We ran mBJ on SrPbMgO2ICl in Cm, #8 and found that its hole mass (harmonic mean over directions) is 1.314 m_e. We ran TASK on GeSi5 in Imm2 (at 2 GPa) and found that its calculated band gap is 0.97 eV. We ran PBEsol+DMFT on Co4Ni in Immm (+2.4% biaxial strain in the (100) plane) and found that its largest lasting moment of a d shell in the paramagnet is 1.020 μB, its largest instantaneous moment of a d shell is 1.689 μB and its mass enhancement of the quasiparticles is 2.613. When PtNO2F6 in Cmmm (at 4.5 GPa) is calculated with r2SCAN+D3(BJ) (remark: doubtful: two programs disagree under rVV10), the lattice constant a is 6.220 Å. We ran PBEsol on IrPtAg2Cu6 in Pm, #6 and found that its transverse speed of sound in a polycrystal is 2.347 km/s and its elastic Debye temperature is 331.6 K. When V7Rh in Im-3m, #229 is calculated with MACE-MPA-0 (machine-learned potential), the volume is 13.5 Å³ per atom. When Ta3WN4 in P-6m2, #187 is calculated with PET-MAD-S 1.6 (machine-learned potential), the shear modulus (Hill average) is 186.5 GPa, the Young's modulus (Hill average) is 456.5 GPa, the elastic constant C11 is 522.1 GPa, the elastic constant C12 is 167.9 GPa, the elastic constant C13 is 114.5 GPa and the elastic constant C33 is 641.7 GPa. When EuLaPd2Sb2 in P-3m1, #164 is calculated with PET-OMat-S (machine-learned potential), the lowest optical phonon at the zone centre (negative if imaginary) is 13.09 cm⁻¹. We ran r2SCAN on CrSi2 in Fddd, #70 (remark: without LO-TO splitting) and found that its highest zone-center phonon is 512 cm⁻¹. Experimentally, CrSi2 (P6422) has a highest zone-centre phonon of 456 cm⁻¹ (single crystal, 295 K, circularly polarised Raman). We ran r2SCAN on IrRu in I4_1/amd, #141 and found that its volume is 13.8 Å³ per atom. We ran HSE06 on Ta2Pb in Cmcm, #63 and found that its formation energy is 0.26 eV per atom. When L12 Pt3In ([111] axis strained uniaxially by +2.25%) is calculated with optB88-vdW, the lowest optical phonon at the zone centre (negative if imaginary) is 85.81 cm⁻¹. We ran PBEsol on alpha-B in R-3m (at 5 GPa) and found that its volume is 7.0 Å³ per atom. When B (R-3m) at ambient pressure is measured, the volume is 7.32 Å³/atom (diffraction). We ran r2SCAN on V3Cr2W7 in Immm, #71 (+2.4% (100) biaxial strain) and found that its calculated band gap is 0.00 eV. We ran r2SCAN on Rh3CoGa2 in P-3m1 and found that its density is 10.56 g/cm³, its mean distance to the nearest neighbour is 2.557 Å, its lattice constant a is 4.215 Å, its lattice constant c is 5.181 Å and its mean distance from the Co site to its 14 nearest neighbours is 2.741 Å. When CdHgSe2 in P3m1 (2 + 2 superlattice) is calculated with r2SCAN (remark: doubtful: two programs disagree under PBEsol), the lattice thermal conductivity along the c axis at 300 K is 0.717 W/(m K). When YZrGe in P4/nmm is calculated with PET-OMat-S (machine-learned potential), the volume is 23.2 Å³ per atom. When Y2C3N6 in C2/m is calculated with PET-OMAD-S (machine-learned potential), the bulk modulus is 105 GPa. When zincblende BP ([110] axis strained uniaxially by -2%) is calculated with HSE06, the calculated band gap is 1.73 eV. As measured, unstrained BP (F-43m) has a band gap of 2.1 eV. We ran r2SCAN on Ga5AlN6 in Pmm2, #25 and found that its lattice constant a is 3.166 Å, its lattice constant b is 9.499 Å, its lattice constant c is 4.474 Å, its density is 5.673 g/cm³ and its mean distance to the nearest neighbour is 1.926 Å. When cubic Laves phase ZrCo2 ([001] axis strained uniaxially by +1.6%) is calculated with r2SCAN, the density is 8.628 g/cm³, the mean distance to the nearest neighbour is 2.547 Å, the shortest distance from Co to its first shell of neighbours is 2.406 Å, the longest distance from Co to its first shell of neighbours is 2.432 Å and the mean transverse strain is -0.502 %. As measured, unstrained ZrCo2 (Fd-3m) has a density of 8.46 g/cm³. We ran r2SCAN on ZnGa4P4S in R3m, #160 (+1.5% (11-20) biaxial strain) and found that its static dielectric constant is 11.2. When Ti6Sc2O in P-3m1, #164 is calculated with PBEsol, the lowest optical phonon at the zone centre (negative if imaginary) is 121.1 cm⁻¹. We ran HSE06+D3(BJ) on AlBiSe in P2_1/m, #11 and found that its calculated band gap is 0.75 eV. We ran PBEsol on PdPbF6 in R-3m, #166 (remark: without LO-TO splitting) and found that its highest zone-center phonon is 567 cm⁻¹. When VInO2 in R-3m, #166 is calculated with WC, the magnetic moment is 0.43 μB per atom. We ran HSE06+D3(BJ) on Bi2S2Te in C2/m, #12 and found that its electron effective mass is 0.17 electron masses. We ran rev-vdW-DF2 on 2H-TaS2 (+3% uniaxial deformation along [1-100], cell otherwise fixed) and found that its lowest optical phonon at the zone centre (negative if imaginary) is 22.95 cm⁻¹. We ran PBEsol on NbVMo2 in F-43m, #216 (remark: without LO-TO splitting) and found that its highest zone-center phonon is 282 cm⁻¹. We ran r2SCAN+SOC on Pd10ZnAg in C2/m, #12 (remark: doubtful: it includes the strain energy of another functional's geometry) and found that its formation energy is -0.13 eV per atom. We ran rVV10 on TaNbO2Br4I2 in Cm, #8 ([001] axis strained uniaxially by -0.8%) (remark: without LO-TO splitting) and found that its highest zone-center phonon is 424 cm⁻¹. When FeCo2Ga in Fm-3m (+1.5% uniaxial strain along [111], other dimensions held) is calculated with rSCAN, the density of states within about 0.2 eV of the Fermi level is 0.428 states/eV per atom, the mean Fermi velocity is 4.647 10⁵ m/s, the spin polarisation near the Fermi level is -13.63 % and the largest spin moment on one atom is 2.934 μB.